Simulation summary

## KNaH2, (110) film, about 10 Å thick ({100} on the underlying cubic axes)
LDA results
lattice constant a: 5.131 Å
lattice constant b: 5.139 Å
height between the outermost atoms: 8.094 Å

## ZrTe2 (space group No. 164), sheet, 2 ML
LDA results
cleavage energy: 0.3 J/m2

## rocksalt SrTe, (110) slab, t_film = 11.9 Å
LAK results
ionization potential: 4.3 eV

## NaCl-type LuS
PBEsol results
volume: 19 Å³/atom
lab value: volume 18.82 Å³/atom (diffraction)

## Ba5Al5Pb (space group No. 187), Sr_{Ba} defect (5-fold site), 1/15 substitution
r2SCAN results
density of states within about 0.4 eV of the Fermi level: 0.369 states/eV per atom

## WRuO4 (space group No. 65), (010) slab, t_film = 13.7 Å
vdW-DF-C09 results
remark: doubtful: it includes the strain energy of another functional's geometry
surface energy: 1.5 J/m2

## SrCaH4 (space group No. 31), (100) slab, t_film = 3.7 Å
optB88-vdW results
remark: doubtful: it includes the strain energy of another functional's geometry
surface energy: 0.6 J/m2

## SnS (space group Pnma), (010) surface, 4.0 Å film
PBE results
electron affinity: 3.9 eV
lab value: SnS (Pnma): electron affinity 3.65 eV (single crystal, 300 K, XPS and IPES)

## LiGeSiN3 (space group Cm)
PBE results
hole mass (harmonic mean over directions): 1.997 m_e
shear modulus (Hill average): 101.1 GPa
Young's modulus (Hill average): 244.2 GPa
highest zone-centre vibration of the computed cell: 1020 cm⁻¹
Poisson's ratio (Hill average): 0.208
longitudinal speed of sound in a polycrystal: 8.395 km/s

## TiTaGe2Si2 (space group No. 5)
PBEsol results
shortest distance between two atoms: 2.554 Å

## In5GaAs2P4 (space group No. 1)
PBEsol results
volume: 25 Å³/atom

## NiAs-type ZrTe, (11-20) slab, t_film = 5.6 Å
PBE results
density of states within about 0.4 eV of the Fermi level: 0.731 states/eV per atom